DFT results

Q: What does DFT-PBE give for ZnSn3O4 in P4/mmm?
A: The calculated band gap is 0.00 eV.

Q: What does HSE06@PBE give for LiZnPO4 in I-4 (-1% uniaxial strain along [001])?
A: The calculated band gap is 6.19 eV.

Q: What does rSCAN give for rhombohedral cobalt vanadium ruthenium oxide CoV2RuO6 in R3 (remark: doubtful)?
A: The calculated band gap is 0.00 eV.

Task: estimate the HSE06@PBE result for rhombohedral zirconium tin nitride Zr3Sn3N8 in R3.
Answer: calculated band gap 2.12 eV

Q: What does DFT-PBEsol give for Ta2NbSi6 in C222 (+2% biaxial strain in the (001) plane, other dimensions held)?
A: The calculated band gap is 0.00 eV.

Q: What does r2SCANh give for rhombohedral BaTiO3 in R3m?
A: The calculated band gap is 3.76 eV.
Experiment gives BaTiO3 (P4mm) a band gap of 3.05 eV (approximate value).

Task: estimate the HSE06@PBE result for InAgCs2Cl6 double perovskite (+2% uniaxial strain along [111]).
Answer: calculated band gap 2.27 eV

Q: What does DFT-PBE give for an atomically thin sheet of InSbTe3 (+2% biaxial strain in its plane)?
A: The calculated band gap is 0.41 eV.

Task: estimate the PBE0@PBE result for monoclinic NbLi6AsO8 in P2 (+2% uniaxial strain along [010]).
Answer: calculated band gap 5.87 eV

Task: estimate the DFT-PBEsol result for orthorhombic SnSi3C2Ge2 in Pmm2 (+1% biaxial strain in the (001) plane).
Answer: calculated band gap 0.00 eV

Q: What does DFT-HSE06 give for orthorhombic ordered Hf0.75Ti0.25O2 in Cmmm?
A: The calculated band gap is 3.22 eV.

Task: estimate the HSE06@PBE result for monoclinic ordered Mg0.5Zn0.5O in Pm.
Answer: calculated band gap 3.57 eV
Experiment gives Mg0.5Zn0.5O (alloy, P63mc) a band gap of 4.5 eV (film).